Q: What does r²SCAN+rVV10 give for MnC₂N₂SeS (No. 8) (remark: not the ground state)?
A: The largest local spin magnetic moment μ_spin is 4.173 μB.

Q: What does rSCAN give for VTlF₃ (No. 221)?
A: The largest local spin magnetic moment μ_spin is 2.587 μB.

Task: estimate the LDA result for NaMoTl₂F₆ (No. 225) ((111) in-plane biaxial strain of +2%, no out-of-plane cell relaxation).
Answer: largest local spin magnetic moment μ_spin 2.524 μB

Task: estimate the MS1 result for LiFeF₄ (No. 65) (+1.6% [100] uniaxial strain).
Answer: largest local spin magnetic moment μ_spin 4.265 μB

Task: estimate the SOGGA11 result for CaMo₂O₄ (No. 141).
Answer: largest local spin magnetic moment μ_spin 1.214 μB

Q: What does HSEsol give for RbCrF₆ (No. 148) ((0001) in-plane biaxial strain of -3.6%, no out-of-plane cell relaxation)?
A: The largest local spin magnetic moment μ_spin is 0.885 μB, the strain energy per atom is 4.456 meV per atom and the average in-plane normal stress (+ tensile, − compressive) is -1.453 GPa.

Q: What does TASK give for Ce2PdZnO6 (R-3)?
A: The largest local spin magnetic moment μ_spin is 0.840 μB.

Task: estimate the PBEsol result for PbRuTeO₆ (No. 149) (+2% equibiaxial strain in (0001)).
Answer: largest local spin magnetic moment μ_spin 1.193 μB, strain energy per atom 9.052 meV per atom and average in-plane normal stress (+ tensile, − compressive) 5.086 GPa

Task: estimate the PBEsol+U result for Ca₂ZrMnO₆ (No. 225) (remark: not the ground state).
Answer: largest local spin magnetic moment μ_spin 2.926 μB

Task: estimate the r²SCAN result for triclinic copper(II) tungstate (remark: not the ground state).
Answer: largest local spin magnetic moment μ_spin 0.705 μB
In the lab, it shows an ordered moment of 0.67 μB (for Cu).

Task: estimate the PBEsol+SOC result for BaMnSO (No. 11).
Answer: largest local spin magnetic moment μ_spin 3.944 μB and magnitude of the largest atomic orbital magnetic moment 0.003 μB

Q: What does optB88-vdW give for Tl2MnCl5Br (I4mm) (on the lattice of Cs2MnCl5Br)?
A: The largest local spin magnetic moment μ_spin is 2.846 μB.

Task: estimate the HSE06 result for LaMnAsO₆ (No. 149).
Answer: largest local spin magnetic moment μ_spin 2.727 μB

Q: What does HSE06 give for BaIrPdO₆ (No. 149) ((0001) in-plane biaxial strain of -2.4%, no out-of-plane cell relaxation)?
A: The largest local spin magnetic moment μ_spin is 1.320 μB, the strain energy per atom is 16.12 meV per atom and the average in-plane normal stress (+ tensile, − compressive) is -7.493 GPa.

Task: estimate the r²SCAN+rVV10 result for NiAu₂F₈ (No. 12).
Answer: largest local spin magnetic moment μ_spin 1.732 μB

Task: estimate the PBEsol+U result for ZrMn₂O₆ (No. 162) (cell parameters taken from TiMn₂O₆).
Answer: largest local spin magnetic moment μ_spin 2.937 μB

Q: What does PBEsol+SOC give for TiVSn₂O₈ (No. 71)?
A: The largest local spin magnetic moment μ_spin is 0.953 μB and the magnitude of the largest atomic orbital magnetic moment is 0.034 μB.

Task: estimate the rVV10 result for RuAlCl₆ (No. 166) (remark: not the ground state).
Answer: largest local spin magnetic moment μ_spin 0.741 μB

Task: estimate the HSE06 result for MnCdCl₂ (No. 12) (remark: doubtful: it relaxed to a cell whose proportions differ from the given one's by over 8%).
Answer: largest local spin magnetic moment μ_spin 4.610 μB

Task: estimate the r²SCAN-L result for AgCuAsO₄ (No. 82) (applied [100]–[001] shear of +3%).
Answer: largest local spin magnetic moment μ_spin 0.598 μB

Q: What does HSE06+D3(BJ) give for 2H-vanadium ditelluride (No. 194)?
A: The largest local spin magnetic moment μ_spin is 1.327 μB.

Q: What does r²SCAN give for NaLaVO4 (P4/nmm) (-0.75% uniaxial strain along [001]) (remark: not the ground state)?
A: The largest local spin magnetic moment μ_spin is 0.766 μB, the strain energy per atom is 0.194 meV per atom and the applied uniaxial stress (σ > 0 for tension) is -0.647 GPa.

Task: estimate the sX-LDA result for CuGeF₆ (No. 2) (-1.5% equibiaxial strain in (001)).
Answer: largest local spin magnetic moment μ_spin 0.914 μB

Task: estimate the LDA result for LaMnSbO₆ (No. 149).
Answer: largest local spin magnetic moment μ_spin 2.866 μB